First-principles data

GGA-PBEsol predicts that ordered Ba0.5Sr0.5ZrO3 (Amm2) (under biaxial strain of +2% in the (100) plane) has a cell volume per atom of 15 Å³/atom.
rev-vdW-DF2 gives TaSn3S3Se5 (Pm) a cell volume per atom of 25 Å³/atom.
GFN1-xTB (tight binding) gives InGa5P2As4 (Pm) (+1.2% biaxial strain in the (001) plane) a cell volume per atom of 24 Å³/atom.
r²SCAN gives Zr2MoGe6 (C222) a cell volume per atom of 17 Å³/atom.
AM05 predicts that ordered CdW0.5Mo0.5N2 (P-6m2) has a cell volume per atom of 11 Å³/atom.
HSE gives Au5Al (P4/mmm) (remark: doubtful: it relaxed to a cell whose proportions differ from the given one's by over 8%) a cell volume per atom of 17 Å³/atom.
PET-OMAD-S+D3(BJ) (machine-learned potential) gives ordered AlTe0.5Se0.25S0.25 (R3m) a cell volume per atom of 25 Å³/atom.
SevenNet-l3i5 (machine-learned potential) predicts that Hf2Co3Fe (R-3m) has a cell volume per atom of 14 Å³/atom.
HISS gives V2RhPd (P4/mmm) a cell volume per atom of 13 Å³/atom.
SevenNet-l3i5 (machine-learned potential) predicts that Rh8Cu (I4/mmm) has a cell volume per atom of 14 Å³/atom.
r²SCAN predicts that Ti4InGa (C2/m) has a cell volume per atom of 17 Å³/atom.
DFT-LDA predicts that B2 TiPd (Pm-3m) has a cell volume per atom of 15 Å³/atom. Experiment gives it a volume of 16.08 Å³/atom (diffraction).
HSE predicts that Ni7PtAl4 (Pm) has a cell volume per atom of 12 Å³/atom.
rVV10 predicts that C16H6N4O4 (P2_1) has a cell volume per atom of 11 Å³/atom. As measured, it has a volume of 10.83 Å³/atom (100 K, diffraction).
r²SCAN gives CoNi3Al4 (Pmmm) a cell volume per atom of 12 Å³/atom.
PET-OMAD-S (machine-learned potential) gives In2AlP2As (I4/mmm) a cell volume per atom of 20 Å³/atom.